Simulation summary

In experiments on PrNi (Cmcm), the volume is 22.06 Å³/atom (diffraction). We ran MACE-MPA-0 (a learned potential that was trained on PBE), at its own relaxed structure and not DFT's on CrB-type PrNi and found that its volume is 22.5 Å³ per atom.
As measured, La1 O3 Rh1 (Pnma) has a volume of 12.43 Å³/atom (294 K, diffraction). We ran BEEF-vdW on La1 O3 Rh1 in Pnma, #62 and found that its volume is 13.0 Å³ per atom.
As measured, Y2S3 (P21/m) has a volume of 23.57 Å³/atom (293 K, diffraction). When delta-Y$_2$S$_3$ is calculated with PBE+D3, the volume is 23.2 Å³ per atom.
Measurements on F3 Sb1 (Ama2) find a volume of 16.76 Å³/atom (diffraction). When F3 Sb1 in Ama2, #40 is calculated with vdW-DF-cx, the volume is 16.4 Å³ per atom.
We ran DFT (PBE) on Ga3 Ge2 Nd3 O10 S3 in P$\bar{6}$2c, #190 and found that its volume is 15.8 Å³ per atom.
In experiments on Mn5Si3 (P63/mcm), the volume is 12.44 Å³/atom (diffraction). We ran vdW-DF-cx on hexagonal Mn$_5$Si$_3$ in P6$_3$/mcm, #193 and found that its volume is 11.2 Å³ per atom.
We ran r2SCAN+U, at 300 K with vibrations on LaNiO2 in P4/mmm and found that its volume is 13.4 Å³ per atom.
We ran B3LYP on Cl3 In1 in C2/m, #12 (remark: it relaxed far from the starting structure) and found that its volume is 46.3 Å³ per atom.
Experimentally, F5 Nb1 (C2/m) has a volume of 14.72 Å³/atom (diffraction). We ran r2SCAN+D4 on F5 Nb1 in C2/m, #12 and found that its volume is 13.9 Å³ per atom.
In the lab, Fe3O4 (Fd-3m) shows a volume of 10.56 Å³/atom (diffraction). We ran r2SCAN+D4 on magnetite (Fe3O4) in Fd-3m and found that its volume is 10.6 Å³ per atom.
Measurements on AgCl (Fm-3m) find a volume of 21.33 Å³/atom (diffraction). We ran DFT (PBEsol) on B1 AgCl and found that its volume is 20.2 Å³ per atom.
As measured, B9 Ba1 Li1 O15 (R-3c) has a volume of 11.43 Å³/atom (diffraction). We ran hybrid DFT (HSE06) on B9 Ba1 Li1 O15 in R$\bar{3}$c, #167 and found that its volume is 11.6 Å³ per atom.
Experimentally, Al1 I3 (P21/c) has a volume of 41.17 Å³/atom (diffraction). We ran revPBE on Al1 I3 in P2$_1$/c, #14 (remark: it relaxed far from the starting structure) and found that its volume is 87.5 Å³ per atom.
Measurements on TlSe (I4/mcm) find a volume of 28.02 Å³/atom (diffraction). When tetragonal TlSe is calculated with PBE+D3, the volume is 28.2 Å³ per atom.
In the lab, CrB (Cmcm) shows a volume of 8.50 Å³/atom (diffraction). When orthorhombic CrB is calculated with optB88-vdW, the volume is 8.4 Å³ per atom.
When Bi5 Cs1 Ti3 in P6/mmm, #191 is calculated with rev-vdW-DF2, the volume is 30.4 Å³ per atom.